Simulation summary

* sulvanite-type copper tantalum telluride: r2SCAN+rVV10 rigidity modulus 25 GPa, elastic modulus (E) 62 GPa
* intermetallic LaNi4Al (Cmmm, #65): r²SCAN compression modulus 135 GPa; vs experiment: LaNi4Al (alloy, P6/mmm): bulk modulus 129.2 GPa (0 K, resonant ultrasound)
* δ′-strontium metasilicate, (100) slab: r2SCAN+rVV10 (remark: about 1.7 eV less on a face of like energy) electron affinity (semilocal DFT) 1.84 eV, ionisation energy I at the semilocal level 7.31 eV
* Ag2ZnGeTeS3 (Cm, #8), (11-2) slab: r2SCAN+rVV10 E_surf 0.56 J/m2